Simulation summary

InGa4As2Sb3 in Imm2, -1% biaxial strain in the (001) plane | DFT (r2SCAN) | ΔE vs. the undeformed cell: 1.637 meV per atom | half-trace of the in-plane stress tensor (compression negative): -0.967 GPa
Mg5Ni in P4/mmm | TPSS (remark: doubtful: it includes the strain energy of another functional's geometry) | ΔEf: -0.02 eV per atom
hexagonal-diamond germanium in P6_3/mmc, uniaxial [1-100] strain of -2% | vdW-DF3-opt2 (remark: without LO-TO splitting) | maximum zone-center phonon frequency (no LO-TO splitting): 288 cm⁻¹ [experiment: unstrained Ge (4-layer polytype, P63/mmc): highest zone-centre phonon 299 cm⁻¹ (powder, Raman)]
cubic Si4Ge3C in P-43m | DFT (r2SCAN) | mass density: 3.943 g/cm3 | nearest-neighbor distance averaged over all atoms: 2.152 Å | a: 5.243 Å | mean bond length at the C site for 4-fold coordination: 2.025 Å | mean bond length at the Ge site for 4-fold coordination: 2.363 Å
tetragonal AlB2N3 in I-4m2 | DFT (PBEsol) | mean atomic volume: 7.3 Å³ per atom
HgCd4SSe4 in Imm2 | DFT (PBEsol) (remark: doubtful: the gap is so narrow that the bands may be inverted) | electron effective mass m*: 0.03 m₀
cubic InCu4Ca in F-43m | MACE-MPA-0 (machine-learned potential) | ΔEf: -0.18 eV per atom
orthorhombic Co2NbB4 in Immm | DFT (PBEsol) (remark: without LO-TO splitting) | maximum zone-center phonon frequency (no LO-TO splitting): 820 cm⁻¹
trigonal Sn2In7 in P-31m, +1.6% biaxial strain parallel to (11-20), zero out-of-plane strain | PET-OMat-S (machine-learned potential) | lowest Γ-point phonon frequency excluding acoustic modes (imaginary reported as negative): 16.61 cm⁻¹
tetragonal lutetium arsenate in I4_1/a | DFT (r2SCAN) | ΔEf: -2.58 eV per atom
orthorhombic In2ScLuN4 in Cmmm | TM | calculated Eg (direct): 0.343 eV
BaGe2 in P-3m1, on the lattice of BaSi2 | DFT (LDA) | N(E) within ~0.2 eV of EF: 0.136 states/eV per atom
rhombohedral TiAl2MgO6 in R3, uniaxial [0001] strain of -3.6% | MACE-MPA-0 (machine-learned potential) | lowest Γ-point phonon frequency excluding acoustic modes (imaginary reported as negative): 237.3 cm⁻¹
bcc vanadium, uniaxial [111] strain of +1.5% | DFT (PBEsol) | ⟨vF⟩: 4.036 10⁵ m/s | polarization-averaged intraband plasma energy: 8.404 eV | intraband plasma energy for polarisation parallel to the basal plane: 8.373 eV | bare c-axis plasma frequency ωp,c: 8.465 eV | product of resistivity and electron mean free path, averaged over directions: 3.360 10⁻¹⁶ Ω m² | bulk resistivity × MFP, basal plane: 3.404 10⁻¹⁶ Ω m² [experiment: unstrained V (Im-3m): plasma energy 4.92 eV (from infrared Drude fit, optical), plasma energy 5.16 eV (Drude fit by eye to infrared optical constants)]
tetragonal Ga2MgGeN4 in I-42m, uniaxial [001] strain of -1.5% | BEEF-vdW | lowest Γ-point phonon frequency excluding acoustic modes (imaginary reported as negative): 195.0 cm⁻¹
cubic RhAu7 in Fm-3m | WC | N(E) within ~0.2 eV of EF: 0.560 states/eV per atom
3R-tantalum carbosulfide | HSE06+D3(BJ) | mean atomic volume: 15.0 Å³ per atom
monoclinic PtSnTi2Se8 in P2/m | vdW-DF | ΔEf: -0.71 eV per atom
tetragonal Al2GaInSb4 in I-4 | DFT (PBEsol) | electron effective mass m*: 0.04 m₀
tetragonal GaZr2Sb3 in P-4m2 | TPSS | calculated band-gap energy: 0.00 eV
orthorhombic Mg2NaCsAsP in Imm2 | DFT (LDA) | ΔEf: -0.69 eV per atom
BaTe in Pm-3m, at 3 GPa | PBEsol+D3(BJ) | calculated band-gap energy: 0.39 eV
tetragonal MgCsP in P4/nmm | PET-MAD-S 1.6 (machine-learned potential) | mean atomic volume: 28.9 Å³ per atom
MgAuZn2Se4 in I-42m | BLYP | N(E) within ~0.2 eV of EF: 0.726 states/eV per atom
monoclinic AlGa2AsS3 in Cm | DFT (LDA) | orientationally averaged effective hole mass (harmonic average): 0.499 m₀ | frequency of the highest optical mode at Γ in the computed cell: 502.9 cm⁻¹
orthorhombic mercury selenide in Pmmn | DFT (PBEsol) | mean atomic volume: 31.5 Å³ per atom [experiment: HgSe (F-43m): volume 28.07 Å³/atom (diffraction)]
PtPd2 in I4/mmm | BEEF-vdW | mean atomic volume: 15.8 Å³ per atom
trigonal Ag2LaSrSb2 in P-3m1 | vdW-DF-cx | ΔEf: -0.76 eV per atom
tetragonal Pt2TiMgSr in I-4m2 | BEEF-vdW | N(E) within ~0.2 eV of EF: 0.905 states/eV per atom
orthorhombic Al2InB2N5 in Imm2 | optPBE-vdW | ΔEf: -0.81 eV per atom
tetragonal FeMn2Ti3 in P4/mmm, biaxially strained by +3% in the (001) plane | GAM (remark: doubtful) | N(E) within ~0.2 eV of EF: 1.339 states/eV per atom | degree of spin polarisation around EF: -46.41 % | largest on-site spin moment: 2.882 μ_B | ΔE vs. the undeformed cell: 5.847 meV per atom | half-trace of the in-plane stress tensor (compression negative): 2.632 GPa
rhombohedral ZnMg4S5 in R3m | DFT (r2SCAN) | orientationally averaged effective hole mass (harmonic average): 0.679 m₀